crystal	space group	case	method	result	experiment
SrCuZn	P4/nmm	-	DFT (r2SCAN)	density of states within about 0.2 eV of the Fermi energy 0.573 states/eV per atom; unscreened plasma energy averaged over polarisation directions 4.646 eV; Drude ħω_p (ab-plane component) 5.330 eV; c-axis Drude plasma frequency 2.820 eV; ρ_0λ averaged over transport directions 14.78 10⁻¹⁶ Ω m²; ρλ figure of merit for basal-plane transport 11.53 10⁻¹⁶ Ω m²	-
Ti2Ru	I4/mmm	-	SCAN	density of states within about 0.2 eV of the Fermi energy 0.997 states/eV per atom; Fermi-surface average of v_F 3.087 10⁵ m/s	-
Y2Fe4Si3Ge	Amm2	(001) biaxial strain, ε = -1.2%	DFT (PBEsol)	density of states within about 0.2 eV of the Fermi energy 1.003 states/eV per atom; energy relative to the unstrained structure 3.333 meV per atom; mean in-plane stress σ_∥ (positive = tensile) -2.841 GPa	-
Ga3AsSb2	P3m1	P = 6 GPa	GAM	density of states within about 0.2 eV of the Fermi energy 0.026 states/eV per atom	-
TaAu2	I4/mmm	-	optB88-vdW	density of states within about 0.2 eV of the Fermi energy 0.728 states/eV per atom; Fermi-surface average of v_F 3.725 10⁵ m/s	-
Hf3CuZn2	P4/mmm	-	PBEsol+SOC	density of states within about 0.2 eV of the Fermi energy 0.916 states/eV per atom	-
MgAg2Cu	I4/mmm	+2.4% biaxial strain in the (110) plane, other dimensions held	DFT (PBEsol)	density of states within about 0.2 eV of the Fermi energy 0.301 states/eV per atom; Fermi-surface average of v_F 12.02 10⁵ m/s; energy relative to the unstrained structure 11.71 meV per atom; mean in-plane stress σ_∥ (positive = tensile) 4.718 GPa	-
Co2HfSi2	I4/mmm	(110) biaxial strain, ε = +1%	HLE17	density of states within about 0.2 eV of the Fermi energy 0.553 states/eV per atom	-
CSi9	R3m	-	DFT (LDA)	density of states within about 0.2 eV of the Fermi energy 0.044 states/eV per atom	-
Nb3Mo3AgAl	Pmm2	-	DFT (PBEsol)	density of states within about 0.2 eV of the Fermi energy 1.108 states/eV per atom	-
hcp Al	P63/mmc	-	BEEF-vdW	density of states within about 0.2 eV of the Fermi energy 0.412 states/eV per atom; Fermi-surface average of v_F 14.96 10⁵ m/s; unscreened plasma energy averaged over polarisation directions 12.69 eV; Drude ħω_p (ab-plane component) 12.43 eV; c-axis Drude plasma frequency 13.18 eV; ρ_0λ averaged over transport directions 4.796 10⁻¹⁶ Ω m²	Al (Fm-3m): plasma energy = 12.5 eV (Drude fit to optical data), plasma energy = 15 eV, product of resistivity and mean free path = 7.6 10⁻¹⁶ Ω m² (single crystal, by Fuchs' model, residual resistivity against thickness); Al (fcc, Fm-3m): plasma energy = 14.75 eV (optical)
TaRuCu2	I4/mmm	-	WC	density of states within about 0.2 eV of the Fermi energy 0.396 states/eV per atom; Fermi-surface average of v_F 4.421 10⁵ m/s	-